Computed values

Formula & Symmetry & Case & observed & Method & Remark & Ionisation energy [eV] \\
\hline
TiO$_2$(B) & - & (100) surface, film thickness 11.8 Å & TiO2 (anatase, I41/amd): ionisation energy 7.3 eV (valence band maximum relative to vacuum) & vdW-DF-cx & - & 7.5 \\
In$_3$PAs$_2$ (100) & I$\bar{4}$m2, tetragonal & film thickness 8.5 Å & - & revTPSS & - & 5.0 \\
scheelite-type ZrSiO$_4$ (001) & - & film thickness 5.3 Å & - & PBE & - & 7.3 \\
Ge$_2$SSe & Pmc2$_1$, orthorhombic & 2D sheet, 1L & Ge2SSe (alloy, Pnma): ionisation energy 5.6 eV (XPS) & LDA & - & 4.9 \\
Ga$_3$Al$_2$AsSb$_4$ (010) & Cm, monoclinic & film thickness 8.6 Å & - & SCAN & - & 4.9 \\
β-HfNBr & - & 2D sheet, 3 layers thick & - & LDA & - & 6.3 \\
Ta$_3$N$_5$ (001) & Cmcm, orthorhombic & film thickness 10.2 Å & Ta3N5 (orthorhombic, Cmcm): ionisation energy 6.2 eV (nanostructure, UPS) & RPBE & - & 4.3 \\
zinc-blende AlAs (110) & F$\bar{4}$3m, cubic & film thickness 10.0 Å & AlAs (F-43m): ionisation energy 6 eV & PBEsol & - & 5.4 \\
Cd3Se2Te & Cmc21 & (110) surface, 13.0 Å film & - & PBEsol & - & 5.6 \\
Cu$_2$WP$_2$Cl$_2$ & - & 2D sheet & - & PBEsol & doubtful & 4.5 \\
MgZnTe$_2$ (11$\bar{2}$0) & P3m1, trigonal & film thickness 6.6 Å & - & HSE06@PBE & - & 6.1 \\
CsCl-type KCl (110) & - & film thickness 8.1 Å & KCl (Fm-3m): ionisation energy 8.72 eV (photoelectric threshold) & HSE06@PBE & - & 6.5 \\
B3 AlP (110) & - & film thickness 3.9 Å & - & r²SCAN+D3(BJ) & - & 6.3 \\
diamond-cubic Ge & Fd-3m & (110) surface, 10.1 Å film, hydrogen-capped & - & RPBE & - & 4.4 \\
2H-ZnS (10$\bar{1}$0) & - & film thickness 9.8 Å & ZnS (phase not stated): ionisation energy 7.5 eV (photothreshold) & WC & - & 5.9 \\
Ga$_2$PAs (110) & Pmc2$_1$, orthorhombic & film thickness 3.4 Å & - & RPBE & - & 5.3 \\
scheelite-type YAsO$_4$ (001) & - & film thickness 5.6 Å & - & PBEsol & - & 7.4 \\
ZnSiN$_2$ (11$\bar{2}$0) & R3m, rhombohedral & film thickness 7.7 Å & - & LDA & - & 5.7 \\
wurtzite InP (11$\bar{2}$0) & P6$_3$mc, hexagonal & film thickness 4.2 Å & InP (F-43m): ionisation energy 5.85 eV & r2SCAN & - & 5.8 \\
GeSiCSn (11$\bar{2}$0) & P3m1, trigonal & film thickness 7.4 Å & - & PBE & - & 4.7 \\
BN & P$\bar{6}$m2, hexagonal & 2D sheet, 1L & - & LDA & - & 6.1 \\
CdHgTe$_2$ (11$\bar{2}$0) & P3m1, trigonal & film thickness 6.9 Å & - & PBEsol+D3(BJ) & - & 5.2 \\
Sb$_2$Se$_3$ & Pnma, orthorhombic & 2D sheet, 2 layers thick & Sb2Se3 (orthorhombic, Pbnm setting, Pnma): ionisation energy 5.13 eV ((100) face, XPS valence band edge and secondary electron cut-off) & HSE06@PBE & - & 5.2 \\
PbFCl-type ZrOS (100) & - & film thickness 3.6 Å & - & rSCAN & - & 6.8 \\